Calculated properties

compound; symmetry; case; observed; method; remark; result
Mo3Pb; Pm-3n; -; -; GGA-PBEsol; without LO-TO splitting; highest zone-center phonon frequency 215 cm⁻¹
AgNbMoAl; P4mm, #99; -; -; GGA-PBEsol; -; elastic Debye temperature 338.8 K
Ca₂Cu₂Sn; Cmmm, #65; constrained to the Y₂Cu₂Sn lattice; -; GGA-PBEsol; -; lowest optical phonon at the zone centre (negative if imaginary) 91.77 cm⁻¹
BeMg2Zn2Te5; R3m; +1.2% uniaxial strain along [1-100]; -; r²SCAN; -; static dielectric constant 9
Y₂Rh₃Si; R-3m, #166; -; -; r²SCAN+SOC; -; formation energy -1.0 eV per atom
YSc₂AlN₄; R-3m, #166; biaxially strained by -0.8% in the (10-10) plane; -; HSE; -; lowest optical phonon at the zone centre (negative if imaginary) 139.8 cm⁻¹
ZrTa₂TiB₄; Pmm2, #25; -; -; HISS+SOC; -; calculated band gap 0.0 eV
MgZn₂Se₃; I-4m2, #119; biaxially strained by -2% in the (001) plane; -; HSE; -; calculated band gap 2.8 eV
Sc₂ZrN₃; Immm, #71; uniaxially strained by -0.5% along [010]; -; LAK; -; density of states within about 0.2 eV of the Fermi level 0.185 states/eV per atom
V₂Te; I4/mmm, #139; -; -; PBEsol+DMFT; -; "largest lasting moment of a d shell in the paramagnet 0.478 μB; largest instantaneous moment of a d shell 2.023 μB; mass enhancement of the quasiparticles 1.492"
LaAg₂Si₂; Fmmm, #69; -; LaAg2Si2 (I4/mmm): volume 19.63 Å³/atom (diffraction); MS0; -; volume 19 Å³ per atom
Ag2Cu2TiTe4; I-42m; -; -; PET-MAD-S 1.6 (machine-learned potential); -; volume 27 Å³ per atom
FeCo₂In₂Ga₂; Fmmm, #69; -; -; LDA; -; calculated band gap 0.0 eV
Au₂ZnGeTe₂Se₂; P1, #1; -; -; vdW-DF-C09; -; volume 26 Å³ per atom
CeCoSi₃; Fmm2, #42; -; -; SevenNet-l3i5 (machine-learned potential); -; highest zone-centre vibration of the computed cell 442.3 cm⁻¹
La2AsTe; P4/mmm; -; -; r²SCAN; -; lowest optical phonon at the zone centre (negative if imaginary) 63.77 cm⁻¹
Ag₂ZnSiS₄; I-4, #82; -; -; PET-MAD-S 1.6 (machine-learned potential); -; bulk modulus 63 GPa
ZnPSe₃; R-3, #148; -; -; rVV10; -; mean electron effective mass 0.14 electron masses
ScLiO2; R-3m; -; -; r²SCAN; -; calculated band gap 4.3 eV
SiGe; P4₃22, #95; uniaxially strained by -1.2% along [001]; -; r²SCAN; -; calculated smallest direct gap 0.507 eV
Fe₃Pt₃Sb₂As; P-6, #174; -; -; r²SCAN; -; net magnetic moment 0.9 μB per atom
TaIrNi; P6₃/mmc, #194; -; -; LDA; -; formation energy -0.5 eV per atom
SrCaS₂; R-3m, #166; biaxially strained by +1% in the (10-10) plane; -; AM05; -; "energy relative to the unstrained cell 1.667 meV/atom; mean in-plane stress, positive in tension 1.063 GPa"
Ca₃Cd₂Cu₂As₄; P-3m1, #164; biaxially strained by -1.5% in the (11-20) plane; -; LDA; -; "energy relative to the unstrained cell 3.956 meV/atom; mean in-plane stress, positive in tension -2.110 GPa"